Within DFT (LDA), trigonal ZrSnSe2Te2 (P3m1, no. 156) is found to have a volume of 26.3 Å³/atom. Within HISS, rhombohedral LaScS2 (R-3m, no. 166) is found to have a volume of 21.0 Å³/atom. arsenopyrite-type RuSbTe (P21/c, no. 14) was studied in PET-OMat-S+D3(BJ) (machine-learned potential), where its average lattice thermal conductivity at 300 K equals 18.89 W/m-K and its Tr(κL)/3 at 300 K with zero isotopic mass variance equals 20.04 W/m-K. tetragonal NiPt5Fe2 (I4/mmm, no. 139) (-3.6% biaxial strain in the (001) plane) was studied in DFT-r2SCAN, where its strain along the (001) plane normal equals 4.177 %. Within DFT (LDA), wurtzite InAs (-1% uniaxial strain along [11-20]) (remark: without LO-TO splitting) is found to have a highest-frequency Γ mode without LO–TO splitting of 222 cm^-1. Experimentally, InAs (P63mc) has a highest zone-centre phonon of 217.2 cm⁻¹ (nanostructure, 78 K, Raman scattering). Within DFT (LDA), rhombohedral Ge2Se3 (R-3m, no. 166) is found to have a volume of 20.9 Å³/atom. Within r²SCAN+rVV10, tetragonal Sc2SnO2 (I4/mmm, no. 139) is found to have a volume of 16.9 Å³/atom. Within PBEsol+DMFT, tetragonal RhNiZn2 (I4/mmm, no. 139) is found to have a maximum long-time d-shell magnetic moment in the paramagnetic phase of 0.080 μB, a largest unscreened (instantaneous) d-shell local moment of 1.014 μB and a quasiparticle mass enhancement factor m*/mb of 1.338. trigonal W2V2SSe7 (P3m1, no. 156) was studied in PBEsol+DMFT, where its maximum long-time d-shell magnetic moment in the paramagnetic phase equals 0.590 μB, its largest unscreened (instantaneous) d-shell local moment equals 1.868 μB and its quasiparticle mass enhancement factor m*/mb equals 1.554. Within HSE03, RhCo4 (I4/m) is found to have a computed electronic band gap of 0.00 eV. Within PET-MAD-S 1.6 (machine-learned potential), Ba2Zn2SiGa (P-6m2) is found to have a C44 of 23.52 GPa, a νH of 0.274, a polycrystalline longitudinal sound velocity of 3.620 km s⁻¹, a transverse acoustic velocity vT in polycrystalline form of 2.021 km s⁻¹ and a θD from elastic constants of 221.6 K. Within DFT-HSE06, cubic ZrNiCu4 (F-43m, no. 216) (on the lattice of ZrAuCu4) is found to have a computed electronic band gap of 0.00 eV. cubic Cs2NaAlCl6 (Fm-3m, no. 225) was studied in DFT-r2SCAN, where its volume equals 27.1 Å³/atom. Within DFT-r2SCAN, LuIn3O4F4 (P1) (remark: doubtful) is found to have a hole effective mass (harmonic mean over directions) of 1.627 mₑ. tetragonal TaIr2Ga (P4/mmm, no. 123) was studied in WC (remark: doubtful: it includes the strain energy of another functional's geometry), where its E_f equals -0.59 eV atom⁻¹. monoclinic Ti2Zr4N3 (Cm, no. 8) was studied in DFT-PBEsol, where its intrinsic resistivity at 300 K equals 117.6 uOhm cm.